Simulation summary

Calculations on La2NiPtO6 in C2/m (spins parallel) with DFT (PBEsol) yield a cell parameter a of 9.635 angstrom, a b-axis lattice constant of 5.445 angstrom, a c-axis lattice parameter of 5.657 angstrom, a volumetric mass density of 8.613 g/cm^3 and a mean distance to the closest neighbouring atom of 2.081 angstrom. Calculations on RhSnTe in P21/c with r2SCAN meta-GGA yield a cell parameter a of 6.725 angstrom, a b-axis lattice constant of 6.642 angstrom, a c-axis lattice parameter of 6.818 angstrom, a volumetric mass density of 8.541 g/cm^3, a mean distance to the closest neighbouring atom of 2.635 angstrom and a lattice angle β of the conventional cell of 116.9 degrees. Calculations on LaPtPb2Si in I4mm (-2.4% uniaxial strain along [110]) with r2SCAN meta-GGA yield a cell parameter a of 4.746 angstrom, a c-axis lattice parameter of 10.91 angstrom, a volumetric mass density of 10.50 g/cm^3, a mean distance to the closest neighbouring atom of 2.711 angstrom, a minimum distance from Pb to its nearest neighbors of 2.798 angstrom and a longest Pb–X distance (X = first-shell neighbor) of 2.921 angstrom. Calculations on SO2 (sulfur dioxide) in Aea2 with HSE06+D3 yield a cell parameter a of 6.095 angstrom, a b-axis lattice constant of 5.957 angstrom, a c-axis lattice parameter of 6.279 angstrom, a volumetric mass density of 1.867 g/cm^3, a mean distance to the closest neighbouring atom of 1.423 angstrom and a minimum distance from O to its nearest neighbors of 1.423 angstrom. Experiment gives it a = 6.07, b = 5.94, c = 6.14 Å (143 K, diffraction, on the paper's own axes). Experiment gives SO2 (phase not stated) a density of 1.928 g/cm³ (82 K). With r2SCAN meta-GGA, we obtain for W2Co3PtNi2 in Pmm2 a cell parameter a of 3.503 angstrom, a b-axis lattice constant of 5.271 angstrom, a c-axis lattice parameter of 5.251 angstrom, a volumetric mass density of 14.68 g/cm^3, a mean distance to the closest neighbouring atom of 2.504 angstrom and a minimum distance from Co to its nearest neighbors of 2.473 angstrom. Calculations on NbF5 in P4/n (at 6 GPa) with HSE06+D3 yield a cell parameter a of 5.864 angstrom, a c-axis lattice parameter of 4.107 angstrom, a volumetric mass density of 4.418 g/cm^3, a mean distance to the closest neighbouring atom of 1.851 angstrom, a minimum distance from F to its nearest neighbors of 1.847 angstrom and a longest F–X distance (X = first-shell neighbor) of 1.875 angstrom. In experiments on NbF5 (monoclinic, C2/m) at ambient pressure, the density is 3.54 g/cm³ (calculated from X-ray cell). Calculations on Y4Co4Ga in C2/m with r2SCAN meta-GGA yield a cell parameter a of 10.10 angstrom, a b-axis lattice constant of 4.080 angstrom, a c-axis lattice parameter of 8.839 angstrom, a volumetric mass density of 6.441 g/cm^3, a mean distance to the closest neighbouring atom of 2.533 angstrom and a lattice angle β of the conventional cell of 110.6 degrees. In the lab, it shows a = 10.233, b = 4.115, c = 8.811 Å (single-crystal and powder diffraction, on the paper's own axes). Calculations on Cu2Ga4S6IBr in P1 with HSE06 hybrid DFT yield a cell parameter a of 6.599 angstrom, a b-axis lattice constant of 7.434 angstrom, a c-axis lattice parameter of 7.712 angstrom, a volumetric mass density of 4.255 g/cm^3, a mean distance to the closest neighbouring atom of 2.305 angstrom and a minimum distance from Ga to its nearest neighbors of 2.270 angstrom. With HSE06+D3, we obtain for C2H6Zn in P21/c (at 4 GPa) a cell parameter a of 3.592 angstrom, a b-axis lattice constant of 6.459 angstrom, a c-axis lattice parameter of 6.827 angstrom, a volumetric mass density of 2.276 g/cm^3, a mean distance to the closest neighbouring atom of 1.183 angstrom and a minimum distance from C to its nearest neighbors of 1.088 angstrom. As measured, C2H6Zn (P21/c) has a = 7.457 Å (single crystal, 150 K, single-crystal X-ray diffraction, on the paper's own axes). With r2SCAN meta-GGA, we obtain for Ti5CrMn6 in Immm (at 7.5 GPa) a cell parameter a of 4.106 angstrom, a b-axis lattice constant of 5.803 angstrom, a c-axis lattice parameter of 12.28 angstrom, a volumetric mass density of 7.051 g/cm^3, a mean distance to the closest neighbouring atom of 2.469 angstrom and a minimum distance from Mn to its nearest neighbors of 2.440 angstrom. With HSE06+D3, we obtain for ZrSn3Se8 in P-3m1 a cell parameter a of 7.623 angstrom, a c-axis lattice parameter of 6.330 angstrom, a volumetric mass density of 5.625 g/cm^3, a mean distance to the closest neighbouring atom of 2.697 angstrom, a minimum distance from Sn to its nearest neighbors of 2.686 angstrom and a longest Sn–X distance (X = first-shell neighbor) of 2.711 angstrom. Calculations on Pt2Te in P63/mmc with r2SCAN meta-GGA yield a cell parameter a of 3.909 angstrom, a c-axis lattice parameter of 8.869 angstrom, a volumetric mass density of 14.65 g/cm^3 and a mean distance to the closest neighbouring atom of 2.693 angstrom.